First-principles data

According to MS2, orthorhombic MoS₆Se₂W₃ (space group Imm2, orthorhombic) (-1% biaxial strain in the (010) plane) has a computed bandgap of 0.96 eV.
According to EAM (force field), tetragonal Co₆Fe₅NiPt₂ (space group P4mm, tetragonal) has a GH of 71.30 GPa, a Hill Young's modulus EH of 191.9 GPa, a C11 of 245.2 GPa, a C12 of 193.8 GPa, a C13 of 184.4 GPa and a C33 of 248.3 GPa.
At the SCAN level, hexagonal O₂Si (space group P6₂22, hexagonal) (-0.75% biaxial strain in the (10-10) plane) shows a computed bandgap of 6.21 eV. Measurements on unstrained O2Si (quartz, P3121) find a band gap of 9.0 eV (approximate).
At the PBE level, tetragonal Ru₇Ta₅Ti₂ (space group P4/mmm, tetragonal) (+1.5% biaxial strain in the (001) plane) shows a DOS within ~0.4 eV of EF of 0.896 states/eV per atom.
According to r²SCAN, β′-NbRu has a mean atomic volume of 15.8 Å³/atom. Experiment gives NbRu (P4/mmm) a volume of 15.21 Å³/atom (diffraction).
At the LDA level, Co4GeSi3 (space group R3) (at 8 GPa) shows a relative change in volume ΔV/V0 of -3.044 %.
According to PBEsol, Sc2InAl2N5 (space group R-3m) (+1% uniaxial strain along [0001]) has a strain energy of 1.368 meV/atom and a tension-positive uniaxial stress of 4.357 GPa.
At the MACE-MPA-0 (machine-learned potential) level, rhombohedral BiO₃Ru (space group R3c, rhombohedral) (-1.6% biaxial strain in the (0001) plane) shows a strain energy of 4.429 meV/atom and a mean in-plane stress (negative in compression) of -3.376 GPa.
At the PBEsol level, monoclinic NbO₅Ta (space group P2/m, monoclinic) (+0.75% biaxial strain in the (001) plane) shows a computed lowest direct bandgap of 2.483 eV.
At the PBE level, Sc2V3Sn (space group P63/mmc) shows a mean atomic volume of 18.1 Å³/atom.
At the PBE level, rhombohedral Ge₇Si₃ (space group R3m, rhombohedral) (+0.8% biaxial strain in the (10-10) plane) shows a computed bandgap of 0.18 eV.
At the r²SCAN level, thortveitite-type In₂O₇Si₂ shows a mean atomic volume of 12.0 Å³/atom. Experiment gives it a volume of 11.89 Å³/atom (300 K, diffraction).